First-principles data

We ran DFT-HSE06 on Ba2ZrPbO6 (barium zirconium lead oxide) [I4/m] and found that its computed minimum vertical band gap is 3.720 eV.
We ran MACE-MPA-0 (machine-learned potential) on MgCd3Zn4O8 (magnesium cadmium zinc oxide) [Pm] (uniaxial strain ε = +0.75% along [001]) and found that its V/N is 14 Å3/atom.
When TaNbP2 (tantalum niobium phosphide) [Fmm2] is calculated with DFT-PBE, the formation energy is -1.0 eV atom⁻¹.
We ran DFT-PBEsol on Rh [Fm-3m] and found that its C44 is 212.9 GPa, its VRH Poisson's ratio is 0.254, its polycrystalline longitudinal sound velocity is 6.482 km s⁻¹, its polycrystalline transverse sound velocity is 3.724 km s⁻¹ and its θD from elastic constants is 516.7 K. In experiments on it, the C44 is 184.1 GPa (single crystal, 300 K), the Poisson's ratio is 0.26 (fcc), the longitudinal speed of sound is 6 km/s (polycrystal), the transverse speed of sound is 3.64 km/s (polycrystal) and the Debye temperature is 480 K (fcc).
We ran DFT-PBE on InGaAlN3 (indium gallium aluminum nitride) [Imm2] ((001) in-plane biaxial strain of +3.6%, no out-of-plane cell relaxation) and found that its mh* (harmonic average over directions) is 0.277 m0, its E_strain is 33.17 meV atom⁻¹ and its mean biaxial stress (tension positive) is 10.70 GPa.
When ScSbSe2Te [R3m] is calculated with PBE+D2, the electron effective mass m* is 0.54 m0.
We ran PET-OMat-S (machine-learned potential) on CoNiAl intermetallic [Cm] (remark: without LO-TO splitting) and found that its ω_max(Γ) is 369 cm-1.
When SnSi4C5 [R3m] (+3% biaxial strain in the (0001) plane, other dimensions held) is calculated with DFT-PBEsol, the mh* (harmonic average over directions) is 0.614 m0, the E_strain is 30.82 meV atom⁻¹ and the mean biaxial stress (tension positive) is 13.61 GPa.
We ran DFT-PBE on CdMn3Te4 (cadmium manganese telluride) [P-3m1] (uniaxial strain ε = +1% along [11-20]) (remark: not the ground state) and found that its electronic density of states near the Fermi level (within about 0.2 eV) is 0.568 states/eV per atom, its DOS spin polarization near EF is 17.95 %, its maximum local spin moment is 3.988 Bohr magnetons, its E_strain is 0.271 meV atom⁻¹ and its uniaxial stress (+ tensile, − compressive) is 0.416 GPa.
When ScInN2 [R-3m] is calculated with DFT-PBE, the C13 is 88.90 GPa, the C33 is 341.4 GPa and the C44 is 75.92 GPa.
We ran DFT-PBEsol on AgCoPdSn intermetallic [Pm] and found that its electronic density of states near the Fermi level (within about 0.2 eV) is 0.886 states/eV per atom, its DOS spin polarization near EF is -54.62 % and its maximum local spin moment is 1.326 Bohr magnetons.
We ran DFT-PBEsol on TaNbTe8 (tantalum niobium telluride) [P422] and found that its V/N is 30 Å3/atom.